Computed values

formula & space group & case & theory & volume [Å³ per atom] & experimental value \\
\hline
zirconium ruthenium boride (ZrRu3B) & Pm-3m & - & PBEsol & 13.6 & - \\
lithium gold indium chloride (Li2AuInCl6) & R3 & - & MACE-MPA-0 (machine-learned potential) & 24.4 & - \\
rubidium potassium iodide (Rb3KI4) & Cmmm & - & r²SCAN & 49.2 & - \\
BeCdSi2As4 & I-4 & - & BLYP & 23.0 & - \\
lead cadmium tin selenide (PbCdSn2Se4) & C2/m & biaxial ε∥ = -1.5%, (010) plane & PBEsol & 25.5 & - \\
ScCuZnAl & F-43m & - & SCAN & 15.1 & - \\
Hf2ZrCN & R3m & - & PET-MAD-S 1.6 (machine-learned potential) & 14.6 & - \\
Ir & I4/mmm & - & PBEsol & 14.5 & Ir (Fm-3m): volume = 14.15 Å³/atom (diffraction) \\
Pd2Tl3 & P-3m1 & - & HSE06 & 22.3 & - \\
H5NCl2 & Imm2 & at a pressure of 4 GPa & HSE06+D3 & 11.7 & - \\
vanadium hydride (V2H) & C222 & - & PBEsol & 9.5 & - \\
tin silicide (Sn2Si3) & R3m & - & r²SCAN+SOC & 25.7 & - \\